Computed values

Within r2SCAN meta-GGA, the (100) surface of SrCu2Sb2 (space group P4/nmm) (4.5 Å film) is found to have a γ_surf of 0.59 J m⁻².
Within DFT (PBEsol), FeCoNi(1 0 0) surface (space group I4mm) (slab thickness = 4.9 Å) is found to have a near-Fermi-level density of states (DOS, window half-width ≈ 0.2 eV) of 1.234 states/eV per atom, a spin polarization around the Fermi energy of -70.23 % and a highest spin magnetic moment among all atomic sites of 2.810 μB.
Within DFT (PBEsol), a tin-on-bismuth substitution in a sheet of bismuth oxybromide (site fraction 1/8) (remark: doubtful) is found to have an IP of 6.02 eV.
Within HSE06 hybrid DFT, monoclinic Cr5Te8 (space group C2/m) is found to have a total magnetic moment per atom of 1.13 μ_B/atom. When CrTe1.6 (alloy, C2/m) is measured, the saturation moment per atom is 0.9231 μB (saturation magnetization).
Within DFT (PBE), Na2AgCuI4 (space group P-42m) is found to have a density ρ of 3.944 g/cm³, a mean NN distance of 2.792 Å, a unit-cell edge length a of 6.646 Å, a unit-cell parameter c of 6.911 Å, an average nearest-neighbor distance around Na (CN = 4) of 3.075 Å and an average nearest-neighbor distance around Ag (CN = 4) of 2.894 Å.
Within DFT-LDA, LaMn2Si2(1 0 1) surface (space group I4/mmm) (slab thickness = 3.7 Å) is found to have a total magnetic moment per atom of 1.21 μ_B/atom.
Within DFT (PBE), WAlN2 (space group P3m1) is found to have a formation enthalpy of -0.59 eV/atom.
Within DFT (PBE), neutral oxygen at an interstitial site in 1T-palladium ditelluride (27-site supercell) is found to have a near-Fermi-level density of states (DOS, window half-width ≈ 0.4 eV) of 0.433 states/eV per atom.
Within PW91, a (10-10) slab of dititanium oxide (approx. thickness 10 Å, Ag instead of the outermost Ti) is found to have a near-Fermi-level density of states (DOS, window half-width ≈ 0.2 eV) of 0.745 states/eV per atom.
Cd substituting for Cu in wurtzite CuI (space group P63mc) (1 in 18) was studied in DFT (PBEsol) (remark: doubtful: the moment doesn't fit the electron count, so bands are partly filled on this k-mesh), where its net magnetic moment of the simulation cell (spin only) equals 0.745 μB and its highest spin magnetic moment among all atomic sites equals 0.195 μB.
A neutral selenium-on-sulfur antisite in a sheet of GeSSe (48-site supercell) was studied in DFT (PBE) (remark: doubtful), where its IP equals 6.01 eV.
Within DFT (PBEsol), a (100) slab of AlCu (approx. thickness 9 Å, Ti instead of the outermost Al) is found to have a computed bandgap energy of 0.00 eV.